[PBEsol] B2 GaCo, Sn_Co center, 1 out of 16: substitution energy E_sub = 3.6 eV
[optB88-vdW] CuCoRhIr(11-20) surface (space group P3m1), thickness t = 4.0 Å: magnetization M = 0.6 μB/atom
[HSE06] SnNaF2Cl(010) surface (space group P2_1/m), thickness t = 9.9 Å: theoretical electronic band gap = 4.8 eV
[vdW-DF-cx] MoTiV2S8 (space group Pmm2), Mo_V (q = 0) center (site 1 of 2), calculated in a cell of 24 atoms: density of states N(E) averaged over approximately EF ± 0.4 eV = 0.587 states/eV per atom, spin polarization P close to the Fermi level = 0.07 %, total spin moment ms of the cell = 0.516 μB, largest atomic spin magnetic moment = 0.186 μB
[r2SCAN+rVV10] Mn2As2Se5S3 (space group P1): density of states N(E) averaged over approximately EF ± 0.4 eV = 0.261 states/eV per atom, spin polarization P close to the Fermi level = 8.25 %, largest atomic spin magnetic moment = 3.080 μB, alloy formation enthalpy from the C2/m parent compounds MnAsSe4 and MnAsS4 = 8.101 meV atom⁻¹
[r2SCAN+D3(BJ)] hcp Ba (space group P63/mmc), (0001) surface, 7.1 Å film: theoretical electronic band gap = 0.0 eV [lab value: bulk Ba (phase not stated): band gap 0 eV (metallic, no gap)]
[HSE06] ZnNiCoTi(110) surface (space group F-43m), thickness t = 4.1 Å (remark: doubtful: it includes the strain energy of another functional's geometry): γ_surf = 2.0 J/m^2
[r2SCAN+SOC] Sn3Au3K(001) surface (space group Pmmn), thickness t = 9.3 Å: density of states N(E) averaged over approximately EF ± 0.2 eV = 0.396 states/eV per atom
[r²SCAN] Ga2BaSiSe6 (space group P1), V_Se (q = 0) center (site 4 of 6), calculated in a cell of 30 atoms: theoretical maximum bandgap in the neighbourhood of the Fermi energy = 2.406 eV, theoretical HOMO-LUMO gap = 2.406 eV [lab value: undoped Ga2BaSiSe6 (alloy, R3): band gap 2.88 eV]
[PBEsol] Cr5V3(110) surface (space group P4/mmm), thickness t = 10.1 Å: density of states N(E) averaged over approximately EF ± 0.2 eV = 0.894 states/eV per atom
[r²SCAN] ditungsten boride (space group I4/mcm), Ir_W center, 1 out of 16: substitution energy E_sub = 0.3 eV
[PBEsol] MoNbSe4, V_Se (q = 0) center (next to 2 Mo and 1 Nb) in a sheet, calculated in a cell of 36 atoms: work function φ = 5.3 eV